Simulation summary

With optB88-vdW+U, we obtain for orthorhombic ordered MnSe0.75Te0.25 (Pmm2) (-3.6% uniaxial deformation along [100]) a net magnetic moment μ of 0.00 μ_B/atom. With DFT (PBE), we obtain for monoclinic Co4B3 (C2/c) (+3% (100) biaxial strain) a net magnetic moment μ of 0.19 μ_B/atom. Calculations on ZrMn2 (Fd-3m) (on the lattice of ZrZn2) with DFT (PBE) yield a net magnetic moment μ of 0.75 μ_B/atom. Calculations on rhombohedral CaNiCr3O8 (R-3m) with r2SCAN meta-GGA yield a net magnetic moment μ of 0.61 μ_B/atom. With DFT (PBE), we obtain for rhombohedral CuAlCr2Te6 (R3) a net magnetic moment μ of 0.51 μ_B/atom. With r2SCAN meta-GGA, we obtain for monoclinic FeCoPtNi (Pm) (-0.75% uniaxial deformation along [100]) a net magnetic moment μ of 1.46 μ_B/atom. Measurements on unstrained FeCoPtNi (alloy, Fm-3m) find a saturation moment per atom of 1.452 μB (50 K, isothermal magnetization). Calculations on tetragonal ordered Rb0.5K1.5CrF6 (P-4m2) with PBE+U yield a net magnetic moment μ of 0.22 μ_B/atom. With HSE06 hybrid DFT, we obtain for hexagonal rubidium nickel chloride (P63/mmc) (-1% (0001) biaxial strain) a net magnetic moment μ of 0.40 μ_B/atom. With DFT (PBEsol), we obtain for B2 CoFe (Pm-3m) (-1% biaxial strain in the (001) plane) a net magnetic moment μ of 2.22 μ_B/atom. Measurements on unstrained CoFe (Pm-3m) find a saturation moment per atom of 2.4 μB (nearly complete atomic order). With LAK, we obtain for Zr2WVO8 (Cmmm) a net magnetic moment μ of 0.25 μ_B/atom. Calculations on tetragonal barium iron niobate (P4/mmm) (+3% (001) biaxial strain) with revTPSS (remark: not the ground state) yield a net magnetic moment μ of 0.44 μ_B/atom. With DFT (PBE), we obtain for cubic cobalt monogermanide (Pm-3m) a net magnetic moment μ of 0.39 μ_B/atom. Calculations on orthorhombic Mo2Fe (Fmmm) (+1% uniaxial deformation along [001]) with vdW-DF-C09 yield a net magnetic moment μ of 0.70 μ_B/atom. With DFT (PBEsol), we obtain for cubic Mn4Ni3Pd (Im-3m) (pressurized to 12 GPa) a net magnetic moment μ of 0.00 μ_B/atom. Calculations on Ti4CrAlN2 (P-6m2) (+1% uniaxial strain along [0001], other dimensions held) with DFT (PBEsol) yield a net magnetic moment μ of 0.29 μ_B/atom. Calculations on CuO2 (Fd-3m) with DFT-LDA yield a net magnetic moment μ of 0.00 μ_B/atom. Calculations on cubic La2MnNiO6 (Fm-3m) with r²SCAN+rVV10 yield a net magnetic moment μ of 0.50 μ_B/atom. When La2MnNiO6 (P21/c) is measured, the saturation moment per atom is 0.42 μB (polycrystal, magnetization at 5 K). Calculations on orthorhombic lithium manganese oxide (Imma) with DFT (PBEsol) (remark: not the ground state) yield a net magnetic moment μ of 0.96 μ_B/atom. With DFT (PBEsol), we obtain for a free-standing 2D crystal of HfVSe4 a net magnetic moment μ of 0.19 μ_B/atom. Calculations on tetragonal CrFe4B2Si (I4/mcm) (pressurized to 2.5 GPa) with DFT (PBEsol) yield a net magnetic moment μ of 0.71 μ_B/atom. Calculations on tetragonal TiCrC2 (P4/mmm) (with the lattice vectors of TiNbC2) with DFT (PBEsol) yield a net magnetic moment μ of 0.41 μ_B/atom. With r2SCAN meta-GGA, we obtain for monoclinic Ca3PtCrO6 (C2/c) a net magnetic moment μ of 0.36 μ_B/atom. Calculations on a sheet of VTe2 with HSE06 hybrid DFT yield a net magnetic moment μ of 0.33 μ_B/atom. Calculations on Co3ZnCr2O8 (C2) with r2SCAN meta-GGA yield a net magnetic moment μ of 0.00 μ_B/atom. With r2SCAN meta-GGA, we obtain for orthorhombic Hf2ZrVO8 (Cmmm) (-3.6% (001) biaxial strain) a net magnetic moment μ of 0.08 μ_B/atom. With optB88-vdW, we obtain for tetragonal TiVO4 (I-4m2) a net magnetic moment μ of 0.16 μ_B/atom. Calculations on cubic MnIn2O4 (Fd-3m) (+0.75% (001) biaxial strain) with DFT (PBE) yield a net magnetic moment μ of 0.00 μ_B/atom. Calculations on WVO4 (Pmma) (spins ferromagnetic) with DFT (PBE) yield a net magnetic moment μ of 0.22 μ_B/atom. With DFT-LDA, we obtain for Mn3Ge (Pm-3m) a net magnetic moment μ of 1.20 μ_B/atom. As measured, Mn3Ge (D0_22, I4/mmm) has a saturation moment per atom of 0.23 μB (298 K, composition Mn3.4Ge). With DFT-LDA, we obtain for full-Heusler Co2FeGe a net magnetic moment μ of 1.26 μ_B/atom. In the lab, Co2FeGe (Fm-3m) shows a saturation moment per atom of 1.39 μB (at 4.2 or 5 K). Calculations on AgCo2Ni (P4mm) (on the lattice of FeCo2Ni) with DFT-LDA yield a net magnetic moment μ of 0.88 μ_B/atom. With r²SCAN+rVV10, we obtain for VMoS2Se2 (P-6m2) a net magnetic moment μ of 0.17 μ_B/atom.